Computed values

compound & symmetry & system & theory & remark & calculated band gap [eV] & measured \\
\hline
B2TaNbO8 & I-4m2 & - & r2SCAN meta-GGA & - & 3.5 & - \\
monoclinic HfZr2TiO8 & Pm & [001] axis strained uniaxially by +1% & HSE06 hybrid DFT & - & 5.0 & - \\
nickel chloride (NiCl2) & - & 2D sheet, in-plane ε_xx = ε_yy = +1.2% & r2SCAN meta-GGA & - & 2.4 & - \\
rhombohedral SbInSe2Te & R3m & - & HSE06 hybrid DFT & doubtful: the step to a band edge, which was taken from another method's bands, may not hold here & 0.4 & - \\
orthorhombic WMoO6 & Pmm2 & (010) plane strained biaxially by -1% & HSE06@PBE & - & 1.8 & - \\
cubic Pb2HfNbO6 & Fm-3m & - & revTPSS & - & 0.0 & - \\
Ta2NbVO10 & Pm & +3% uniaxial strain along [100] & SCAN & - & 1.8 & - \\
trigonal InAlP2 & P3m1 & [1-100] axis strained uniaxially by +3% & HSE06@PBE & - & 1.6 & In0.5Al0.5P (zincblende random alloy, F-43m): smallest direct gap 2.6 eV (film, low-temperature optical absorption) \\
tetragonal YAlN2 & P4/mmm & - & GW (G0W0@PBE) & - & 1.2 & - \\
La3Pt3Bi4 & I-43d & - & PBEsol+SOC & - & 0.0 & - \\
anatase titanium dioxide & I41/amd & strained +3% in shear between [100] and [001] & GW (G0W0@PBE) & - & 3.6 & unstrained TiO2 (anatase, I41/amd): band gap 3.2 eV (bulk) \\
NaLiClBr & R3m & -2.25% uniaxial strain along [0001] & MS2 & - & 5.4 & - \\